When rhombohedral HoNaS2 (space group R-3m) is calculated with PET-OMat-S (machine-learned potential) (remark: not the ground state), the volume is 23 Å³/atom. In the lab, it shows a volume of 22.39 Å³/atom (293 K, diffraction).
When rhombohedral ordered Hg0.4Cd0.6Te (space group R3m) is calculated with Stillinger-Weber (force field), the volume is 34 Å³/atom.